- gamma′-Fe$_{4}$N: r2SCAN+D4 spin moment of iron 3.11 Bohr magnetons; vs experiment: ordered moment 2.01 μB (γ' antiperovskite, for Fe, face-centre site Fe II)
- triclinic KSbSe$_{2}$ (P-1, No. 2), at the r2SCAN+rVV10 geometry: QSGW calculated energy band gap 2.88 eV
- Li2Pt3B (P4332): r2SCAN+D4 lattice parameter a 6.769 angstrom; vs experiment: a = 6.755 Å (filled β-Mn type)
- alunite (KAl$_{3}$(SO$_{4}$)$_{2}$(OH)$_{6}$): vdW-DF2 bulk modulus 61 GPa
- orthorhombic Bi$_{2}$I$_{4}$O$_{13}$ (P2$_{1}$2$_{1}$2$_{1}$, No. 19): revPBE+D3 lattice parameter a 5.741 angstrom, unit-cell edge length b 12.439 angstrom, c 17.038 angstrom; vs experiment: a = 5.683, b = 12.394, c = 16.849 Å (163 K, diffraction, on the paper's own axes)
- paraelectric SbSI (Pnma, No. 62): r2SCANh (remark: from a calculation that gave no moduli) elastic constant C$_{11}$ 20.0 GPa, elastic constant C$_{12}$ 5.9 GPa, elastic constant C$_{13}$ 5.8 GPa, elastic constant C$_{33}$ 20.3 GPa, elastic constant C$_{44}$ 12.8 GPa, elastic constant C$_{66}$ -1.5 GPa
- Fe2CoGa (F-43m): BLYP spin moment of iron 2.57 Bohr magnetons, spin moment of cobalt 1.18 Bohr magnetons
- cubic perovskite KNiF$_{3}$: PBE0 elastic constant C$_{33}$ 154 GPa, elastic constant C$_{44}$ 38.1 GPa, elastic constant C$_{66}$ 38.1 GPa
- cubic HgCr$_{2}$Se$_{4}$ (Fd-3m, No. 227): B3LYP θ$_{Debye}$ 250 K; vs experiment: Debye temperature 540 K (spinel, high temperature range)
- 1T-TiSe$_{2}$: r2SCAN+D3 formation energy from the elements -1.29 eV/atom
- spinel MnFe$_{2}$O$_{4}$ (Fd-3m, No. 227): B3LYP formation energy from the elements -1.91 eV/atom; vs experiment: formation enthalpy -1228.8 kJ/mol (cubic, 298 K)
- B1 KBr: r2SCAN+rVV10 highest zone-center phonon frequency with LO-TO splitting 169 1/cm, zone-centre longitudinal optic mode frequency 169 1/cm; vs experiment: zone-centre LO phonon 165 cm⁻¹ (infrared reflectivity oscillator fit)
- orthorhombic LaTe$_{3}$ (Cmcm, No. 63): PBE0 V/N 33.2 Å³/atom
- Mo (Im-3m): RPBE longitudinal elastic wave velocity 6.38 km/s, shear-wave speed 3.41 km/s, θ$_{Debye}$ 448 K; vs experiment: longitudinal speed of sound 6.44 km/s (polycrystal), transverse speed of sound 3.489 km/s (bcc, polycrystal), Debye temperature 460 K (bcc)
- phenakite (Be$_{2}$SiO$_{4}$): SCAN lattice parameter a 12.444 angstrom, c 8.230 angstrom; vs experiment: a = 12.42, c = 8.24 Å (R-3)
- cubic Na$_{2}$WO$_{4}$ (Fd-3m, No. 227): r2SCANh total (electronic + ionic) dielectric constant 5.6; vs experiment: static permittivity 5.6 (ceramic, microwave frequency)
- orthorhombic ZrI$_{3}$ (Pmmn, No. 59): HSE06+D3 calculated energy band gap 0.71 eV
- KNO$_{3}$ phase II, at the r2SCAN+rVV10 geometry: r²SCAN (remark: of the electrons alone, at long wavelengths) index of refraction 1.46, Δn 0.167; vs experiment: refractive index 1.335 (at 589 nm, lower of two listed indices), size of the birefringence 0.17 (orthorhombic nitre, at 589 nm)
- rhombohedral K$_{3}$B$_{6}$O$_{10}$Br (R3m, No. 160): HSEsol V/N 12.9 Å³/atom; vs experiment: volume 13.08 Å³/atom (293 K, diffraction)
- γ-TiAl (P4/mmm, No. 123): revPBE V/N 16.5 Å³/atom
- rhombohedral Ni$_{3}$TeO$_{6}$ (R3, No. 146): PBE+U V/N 10.9 Å³/atom; vs experiment: volume 10.37 Å³/atom (292 K, diffraction)
- Heusler Pd$_{2}$ZrSn: BEEF-vdW, with its ensemble's spread formation energy from the elements -0.70 eV/atom
- Cd2SiO4 (Fddd): GGA-PBEsol isotropic modulus of rigidity 41.8 GPa, polycrystalline elastic modulus E 113 GPa, isotropic Poisson's ratio 0.349, elastic constant C$_{11}$ 184 GPa, elastic constant C$_{12}$ 67.4 GPa, elastic constant C$_{13}$ 134 GPa
- hexagonal Ta$_{4}$AlC$_{3}$ (P6$_{3}$/mmc, No. 194): vdW-DF3-opt2 (remark: without LO-TO splitting) highest optical phonon frequency at Γ 715 1/cm; vs experiment: highest zone-centre phonon 685 cm⁻¹ (α, highest Raman-active mode, E1g, Raman spectroscopy)